First-principles data

crystal	symmetry	case	measured	functional	remark	result
Ti2PtPdGa2	#187	-	-	OFR2	-	cell volume per atom 14.9 Å³ per atom
PdNiCuIn	#47	-	-	SevenNet-0 (machine-learned potential)	-	bulk modulus 140 GPa
La8Cu2Ag	C2/m	-0.8% biaxial strain in the (010) plane	-	PET-OMat-S (machine-learned potential)	-	elastic strain energy 0.670 meV/atom; average of the two in-plane principal stresses (tension taken as positive) -0.431 GPa
LiTmNiSn	#216	-	-	DFT-r2SCAN	-	cell volume per atom 17.1 Å³ per atom
U2Hf	#191	-	-	DFT-HSE06	-	theoretical band gap E_g 0.00 eV
Ga6AlAs6Sb	#160	-	-	DFT-r2SCAN	-	ΔE_f -0.43 eV per atom
Ni2CuSn	Pmmn	-	-	PET-OMat-S (machine-learned potential)	-	lowest zone-center optical phonon frequency (negative if imaginary) 73.89 cm⁻¹
HgCl2	P-3m1	-	-	rVV10	doubtful: it includes the strain energy of another functional's geometry	ΔE (vs. Pnma phase) 17.37 meV/atom
CsTiSe2	C2/c	-1% biaxial strain in the (100) plane	-	LAK	-	net magnetization 0.25 μB/atom
Mg4LaGe3	P4/mmm	-	-	MS1	-	ΔE_f -0.43 eV per atom
Ga3BNAs3	#8	-	-	PET-MAD-S 1.6 (machine-learned potential)	-	bulk modulus 84 GPa
Ruddlesden-Popper Sr2SnO4	#139	-2% uniaxial strain along [110]	unstrained Sr2SnO4 (Cmce): optical gap 4.6 eV (roughly, at an unstated temperature, by optical absorption)	DFT-HSE06	-	theoretical E_g^dir 4.975 eV; elastic strain energy 2.952 meV/atom; uniaxial tensile stress (negative in compression) -3.341 GPa
TiNi5Cu2	#139	-1.6% biaxial strain in the (001) plane	-	DFT-r2SCAN	-	elastic strain energy 3.571 meV/atom; average of the two in-plane principal stresses (tension taken as positive) -3.143 GPa
Zr5C4O	#71	-	-	DFT-PBEsol	-	lowest zone-center optical phonon frequency (negative if imaginary) 140.5 cm⁻¹
B6NP4As	#156	-	-	GFN1-xTB (tight binding)	-	C44 110.0 GPa; isotropic Poisson ratio (VRH) 0.222; Vickers hardness (empirical model) 18.36 GPa; v_L (polycrystal) 9.953 km s⁻¹; polycrystalline transverse sound velocity 5.947 km s⁻¹; Debye temperature Θ_D from the average sound velocity 876.3 K
KSc2NbO6	#12	-	-	DFT-r2SCAN	-	ΔE_f -3.21 eV per atom
MgCd2Te3	#8	Cm order	-	DFT-HSE06	-	theoretical band gap E_g 2.00 eV
Ni3Ge4	#12	-	-	DFT-PBEsol	-	cell volume per atom 13.9 Å³ per atom
Cs2FeF5	#123	-	-	DFT-HSE06	-	theoretical band gap E_g 4.79 eV
Ga3Al5N8	#1	P1 order with 50% unlike pairs	-	DFT-r2SCAN	-	configurational energy relative to the ordered Pm structure containing 50% unlike pairs -3.257 meV/atom
SrNiYTaO6	#216	-	-	PBEsol+SOC	-	net magnetization 0.20 μB/atom
Cs2Zn2BiP	#187	-	-	DFT-PBEsol	-	VRH shear modulus G 15.63 GPa; Hill-averaged Young's modulus 39.49 GPa; C11 62.79 GPa; C12 30.66 GPa; C13 8.48 GPa; C33 42.30 GPa
Fe5Ga	P4/mmm	-	-	DFT (LDA)	doubtful: it includes the strain energy of another functional's geometry	ΔE_f 0.01 eV per atom
Pd2Pt2Al	#139	+1% uniaxial strain along [100]	-	DFT-r2SCAN	-	DOS near E_F (about ±0.2 eV) 0.921 states/eV per atom; elastic strain energy 0.638 meV/atom; uniaxial tensile stress (negative in compression) 1.246 GPa
RuRh3Al4	#123	-	-	DFT (LDA)	-	DOS near E_F (about ±0.2 eV) 0.174 states/eV per atom; VRH shear modulus G 129.1 GPa; Hill-averaged Young's modulus 326.1 GPa; C11 402.5 GPa; C12 143.8 GPa; C13 141.2 GPa
C6H4BBrO2	C2/c	-2.25% biaxial strain in the (001) plane	-	HSE06+D3	-	theoretical E_g^dir 4.848 eV
CsRbK2Sr4Bi4	#107	-	-	DFT-r2SCAN	-	hole eff. mass (directional harmonic avg.) 0.830 m0; median optical transition energy E_med 3.323 eV
Ni3Sn	P63/mmc	-1% uniaxial strain along [0001]	unstrained Ni3Sn (Mg3Cd type, LT, P63/mmc): a = 5.298 Å (annealed at 700 °C, in Ni-P-Sn multiphase sample, XRD)	DFT-r2SCAN	-	a-axis length 5.266 Å; c 4.168 Å; density 9.782 g cm⁻³; average nearest-neighbour interatomic distance 2.542 Å; shortest Ni nearest-neighbour distance 2.516 Å; distance from Ni to its farthest first-shell neighbor 2.750 Å
Sn2GePb	#187	-	-	PET-OMAD-S (machine-learned potential)	without LO-TO splitting	top zone-centre optical mode 202 cm⁻¹
Mg2OS	#122	-	-	DFT-r2SCAN	doubtful	hole eff. mass (directional harmonic avg.) 3.268 m0
MgZn3S4	#215	-	-	DFT-r2SCAN	-	bulk modulus 73 GPa
SnS2	#166	at 1 GPa	SnS2 (hexagonal, P-3m1) at ambient pressure: density 4.5 g/cm³; SnS2 (rhombohedral R-3m) at ambient pressure: a = 3.64, c = 53 Å	r2SCAN+D3(BJ)	-	a-axis length 3.645 Å; c 52.18 Å; density 4.550 g cm⁻³; average nearest-neighbour interatomic distance 2.562 Å; shortest S nearest-neighbour distance 2.562 Å; distance from S to its farthest first-shell neighbor 2.563 Å